Simulation summary

ZnCd4O5 (space group R3m, No. 160) was studied in HSE, where its calculated band gap equals 1.06 eV. In the lab, Cd0.8Zn0.2O (alloy, Fm-3m) shows an optical gap of 2.52 eV (film, Optical gap).
Within RPBE, the (001) facet of Pd5CaGe2 (space group I4/mmm, No. 139) is found to have an E_ad of H using RPBE of 0.07 eV.
Within r²SCAN, the (331) surface of Cu2ZrSn (space group Fm-3m) (remark: perhaps lowered by a distortion) is found to have an E_surf of 0.94 J/m2.
YSbSe3 (space group Pnma, No. 62) was studied in r²SCAN (remark: no self-trapped carrier was found), where its hole self-trapping energy equals 0.00 eV.
PtIrTe3 (space group R-3m) was studied in r2SCAN+rVV10, where its average volume per atom equals 23.7 Å3/atom.
Within r2SCAN+rVV10, Ge12Sb14OTe32 (space group P1) (no spin) is found to have a theoretical density of 6.05 g/cm^3 and an E_coh of 2.96 eV/atom.
ZnZr5Sb2 (space group I4/mcm, No. 140) was studied in r2SCAN, harmonic, where its lowest Γ-point optical phonon frequency (r2SCAN, negative if imaginary) equals 74 cm^-1, its highest zone-centre mode frequency from r²SCAN, neglecting LO–TO splitting equals 271 cm^-1, its r2SCAN minimum phonon frequency ω_min over cell-doubling modes (< 0 if imaginary) equals 46 cm^-1, its r2SCAN most negative phonon frequency (0 if no imaginary modes) equals 0 cm^-1, its max. phonon freq. (r2SCAN) equals 272 cm^-1 and its average phonon frequency ⟨ω⟩ calculated with r2SCAN equals 149 cm^-1.
Within a fit to the RPA's screening (on r2SCAN's bands), CuLa2S4 (space group P2_1/c, No. 14) is found to have an inverse screening length of 1.31 Å⁻¹.
A neutral N vacancy (V(N)) in orthorhombic magnesium silicon nitride was studied in r²SCAN, where its net magnetic moment of the vacancy supercell relative to the pristine supercell equals 1 μB.
Within r²SCAN, ZnNi2Ce (space group P6_3/mmc, No. 194) is found to have an average volume per atom of 15.5 Å3/atom. Measurements on it find a volume of 15.09 Å³/atom (293 K, diffraction).
Within r²SCAN, La2C2Te (space group C2/c, No. 15) is found to have a theoretical density of 5.94 g/cm^3, an energy relative to competing phases of 15 meV atom⁻¹, an E_coh of 6.06 eV/atom and a total DOS at the Fermi energy of 0.17 per eV per atom.
Within r2SCAN (on a learned potential's structures, which DFT didn't relax again where its forces were small, with any size correction from that potential's own relaxations), BiZr2Sc (space group Cmcm, No. 63) (ion: O, by: interstitial, directions: 1) is found to have a lowest energy barrier for long-range migration of interstitial O of 1.37 eV.
Within r2SCAN+rVV10, the (10-17) facet of Pb4GeTeS4 (space group R3m, No. 160) is found to have an E_surf of 0.38 J/m2.
Cu5S4 (space group P6_3/mmc, No. 194) was studied in r²SCAN, where its enthalpy of formation equals -0.25 eV/atom.
Within r²SCAN, the (111) facet of Al27Cu8LiAs18Se18 (space group P-4m2, No. 115) (remark: may be polar) is found to have an E_surf of 0.86 J/m2.
Within HSE, BaZn2B2O6 (space group P2_12_12_1, No. 19) is found to have a net spin moment of 0.00 Bohr magnetons per atom.
ZrRb2Te3 (space group P2_1/c, No. 14) was studied in r2SCAN+rVV10, where its calculated band gap equals 0.54 eV.
Within r²SCAN, 4H-barium manganite is found to have a net spin moment of 0.00 Bohr magnetons per atom.
Within r2SCAN+rVV10, AlLa3C3 (space group Pmma, No. 51) is found to have a net spin moment of 0.00 Bohr magnetons per atom.
Within r²SCAN, Pd2PtBi (space group Pmma) is found to have an enthalpy of formation of -0.17 eV/atom.
Interstitial O in InAlP2 (space group P-4m2) was studied in the study of a defect (r2SCAN, against HSE06's band edges), where its defect formation energy at mid-gap under the most favorable growth conditions equals 2.23 eV and its interstitial formation energy at mid-gap (elemental reference) equals -2.29 eV.
Within r2SCAN+rVV10, La5Pt2O12 (space group C2/m) is found to have an average volume per atom of 15.3 Å3/atom.
The (100) surface of TaPt2 (space group Cmcm) was studied in r²SCAN, where its E_surf equals 2.44 J/m2.
LiPt3B (space group P-62m) was studied in GGA-PBEsol, where its average volume per atom equals 13.6 Å3/atom. Experiment gives it a volume of 13.63 Å³/atom (diffraction).
Within r2SCAN+rVV10, RbK3Se2O6 (space group P-3, No. 147) is found to have an average volume per atom of 19.3 Å3/atom.
Interstitial H in NbAsTe (space group Immm) was studied in r²SCAN, where its H–host binding energy for a single guest atom equals -1.05 eV, its excess volume of the cell with one added H atom over the pristine cell equals 11.1 Å3 and its net cell magnetic moment change ΔM for one added H atom equals 0.00 μB.
Au2Sr4BaO8 (space group I4/mmm, No. 139) was studied in r²SCAN, where its bulk modulus B equals 100 GPa.
Within r²SCAN, Hf6GaN3 (space group P2_1/m, No. 11) is found to have a surface energy of the most stable facet and termination of 1.60 J/m2 and a work function of the most stable termination of the lowest-energy surface of 4.17 eV.
AlZn2Zr2 (space group Cmmm, No. 65) was studied in r²SCAN, where its mean energy for a set of vacant lattice sites equals 2.08 eV.
Within HSE, VNbO5 (space group Pnma, No. 62) is found to have a calculated minimum direct energy gap of 3.31 eV.
The (111) surface of Ti2Zn2Al (space group Cmmm) was studied in r²SCAN, where its vacuum work function equals 4.22 eV.
Within r²SCAN, the (001) facet of Ta3K4O10 (space group I4/mmm, No. 139) is found to have a vacuum work function of 4.47 eV.